Computed values

compound, symmetry, case, method, remark, result, measured
TbAuGe, P63mc, -, r2SCAN, -, volume 21 Å³ per atom, -
Na2FeF4, Cmmm, -, mBJ, -, calculated excess of the least direct gap over the band gap in mBJ 0.11 eV, -
SrRh2As2, P3221, -, r2SCAN, -, magnetic moment 0.0 μB per atom, -
MgZr(PO4)2·4H2O, P-1, -, r2SCAN, -, electronic permittivity by r2SCAN 2.69, -
CsFeCrF7, P21, -, r²SCAN+rVV10, the magnetic order is undecided, largest atomic moment 3.96 μB; magnetisation 0.16 T; lead of parallel spins over the best other order -35 meV per magnetic atom, -
LuSc3FeCo3, R-3m, -, r2SCAN, -, magnetic moment 0.3 μB per atom, -
TiV2S4, C2/m, -, r2SCAN, -, volume 17 Å³ per atom, -
Rb3K2Mn3F12, P2, -, r²SCAN+U, -, largest atomic moment 4.23 μB; magnetisation 0.14 T; lead of parallel spins over the best other order -25 meV per magnetic atom, -
La2CH2, P-3m1, -, PBE, -, volume 18 Å³ per atom, -
CaPt, Pm-3m, -, r2SCAN, -, magnetic moment 0.0 μB per atom, -
Mn2TaGa, Fm-3m, -, r2SCAN, -, formation energy -0.2 eV per atom, -
ScWBe2B2, P-3m1, -, r2SCAN, -, magnetic moment 0.0 μB per atom, -
Ba3CuPdO5, Cmmm, -, r2SCAN, -, calculated least direct gap 0.54 eV, -
CoTiAs2O6, R3, -, r²SCAN+U, -, formation energy -1.9 eV per atom, -
PrLuO3, Cmcm, -, HSE06, 4f levels left out, calculated band gap 3.4 eV, -
SrLaVTcO6, P21, -, r2SCAN, -, lead of parallel spins over the best other order -209 meV per magnetic atom, -
RbGeF3, R3c, -, PBEsol, -, magnetic moment 0.0 μB per atom, -
Nb2O3, C2/c, -, r²SCAN+D4, -, density 6.74 g/cm³; energy above competing phases 158 meV/atom; states at Fermi level 0.36 per eV per atom, -
alpha-ZrNI, Pmmn, (001) surface, r²SCAN+D4, -, surface energy 0.1 J/m², -
Rb2ThI4Cl2, I4/mmm, -, r²SCAN+rVV10, -, formation energy -1.9 eV per atom, -
Ba3TiTc2O9, Amm2, -, r²SCAN+U, -, magnetic moment 0.0 μB per atom, -
Cs3Sn2Br7, I4/mmm, -, HSEsol, -, calculated band gap 1.2 eV, -
perovskite-type NdRh3B, -, -, r2SCAN, 4f moments left out; the magnetic order is undecided, magnetic moment 0.1 μB per atom, "saturation moment per atom 0.46 μB (polycrystal, magnetization at 2 K in 120 kOe)"
arsenic, Cmce, -, r2SCAN, -, volume 25 Å³ per atom, volume 22.13 Å³/atom (diffraction)